Simulation summary

Q: What does HSE give for monoclinic ErHO₂ (remark: 4f levels left out)?
A: The computed VBM–CBM gap is 5.76 eV.

Q: What does HSE give for alpha-As₂BaZn₂?
A: The computed VBM–CBM gap is 0.73 eV.
Experiment gives As2BaZn2 (tetragonal ThCr2Si2-type (beta), I4/mmm) a band gap of 0.23 eV (ceramic, four-probe dc conductivity).

Q: What does HSE give for olivine-type GeMg₂Se₄?
A: The computed VBM–CBM gap is 2.41 eV.
When GeMg2Se4 (Pnma) is measured, the band gap is 2.02 eV (orthorhombic, single crystal).

Task: estimate the r2SCANh result for CaGa₂O₄ (calcium gallium oxide) (Pna2₁, #33).
Answer: computed VBM–CBM gap 4.69 eV

Q: What does r²SCAN give for Cu2Al2TeS3 (C2)?
A: The computed VBM–CBM gap is 1.62 eV.

Q: What does HSE give for ZnHPO₄·H₂O (P1̄, #2)?
A: The computed VBM–CBM gap is 6.42 eV.

Q: What does r²SCAN give for intermetallic LuHgIn (P6₃mc, #186)?
A: The computed VBM–CBM gap is 0.00 eV.

Task: estimate the r²SCAN result for Ag₆InF₁₂ (silver indium fluoride) (R3̄, #148).
Answer: computed VBM–CBM gap 0.11 eV

Q: What does DD-r2SCANH with spin-orbit coupling give for cation-ordered rocksalt Li₃NbO₄?
A: The computed VBM–CBM gap is 6.78 eV.

Q: What does DD-r2SCANH with spin-orbit coupling give for GeSi7 (P-43m)?
A: The computed VBM–CBM gap is 0.91 eV.

Q: What does r2SCAN+rVV10 give for Cd(SH)I (P63mc)?
A: The computed VBM–CBM gap is 2.59 eV.

Task: estimate the HSE result for Sr2Ti3O8 (C2/m).
Answer: computed VBM–CBM gap 3.36 eV

Q: What does HSE06+D3 give for Bi₂S₂Te (R3̄m, #166)?
A: The computed VBM–CBM gap is 1.68 eV.

Task: estimate the G0W0 with spin-orbit coupling result for Ga2SiTe (I-42d).
Answer: computed VBM–CBM gap 1.44 eV

Task: estimate the DD-r2SCANH with spin-orbit coupling result for InO₆SbZn₂ (R3, #146).
Answer: computed VBM–CBM gap 4.07 eV

Task: estimate the HSE result for TlAgO₂ (thallium silver oxide) (R3̄m, #166).
Answer: computed VBM–CBM gap 0.26 eV